## GdSeS (P2₁/c, No. 14)
r2SCAN results
V/N: 22.1 Å3/atom

## K₃CeDy₃Se₈ (R-3m, No. 166)
r2SCAN+rVV10 results
V/N: 30.3 Å3/atom

## FeRhGe2 (Pmc21)
r2SCAN results
V/N: 14.8 Å3/atom

## K₄UTa₃O₁₂ (Im-3m, No. 229)
r2SCAN+U results
V/N: 13.5 Å3/atom

## Sc₃Pd₄Al₂ (P-3m1, No. 164)
r2SCAN results
V/N: 16.7 Å3/atom

## Fe₃Co (P4/nmm, No. 129)
r2SCAN results
V/N: 11.5 Å3/atom

## Cu3Zn7 (C2/m)
r2SCAN results
V/N: 13.0 Å3/atom

## Ti₂VW (F-43m, No. 216)
r2SCAN results
V/N: 15.7 Å3/atom

## YPt₄B (P6/mmm, No. 191)
r2SCAN results
V/N: 16.1 Å3/atom

## In₂UCl₆ (P2₁/c, No. 14)
r2SCAN+U results
V/N: 33.8 Å3/atom

## La₄NiAu (P2₁/m, No. 11)
r2SCAN results
V/N: 30.1 Å3/atom

## K (elemental potassium) (Cmcm, No. 63)
r2SCAN results
V/N: 76.8 Å3/atom
expt.: K (Im-3m): volume 75.62 Å³/atom (diffraction)

## Ca₄PNBr₂ (P2/m, No. 10)
r2SCAN results
V/N: 23.8 Å3/atom

## Fe₂CoAlC (P4/mmm, No. 123)
r2SCAN results
V/N: 10.8 Å3/atom

## NbS₂I₂ (P-1, No. 2)
r2SCAN+rVV10 results
V/N: 28.8 Å3/atom

## Zn₃In₂Se₆ (R3, No. 146)
r2SCAN+rVV10 results
V/N: 25.2 Å3/atom

## Y₃Si₅ON₉ (Pbcm, No. 57)
r2SCAN results
V/N: 11.9 Å3/atom
expt.: volume 11.82 Å³/atom (150 K, diffraction)

## C₁₅H₁₃ClNO₂PSe (P-1, No. 2)
r2SCAN+rVV10 results
V/N: 11.0 Å3/atom

## ZrAgAuZn (F-43m, No. 216)
r2SCAN results
V/N: 17.5 Å3/atom

## LiGdSe₂ (I4₁/amd, No. 141)
r2SCAN results
V/N: 24.0 Å3/atom

## FePt₂ (P-62m, No. 189)
r2SCAN results
V/N: 14.4 Å3/atom

## SrCaCuO₂Cl₂ (I4mm, No. 107)
r2SCAN results
V/N: 16.9 Å3/atom

## BaCuSi (P2₁3, No. 198)
r2SCAN results
V/N: 24.1 Å3/atom

## Ti₆TaIr₅ (Cmmm, No. 65)
r2SCAN results
V/N: 15.1 Å3/atom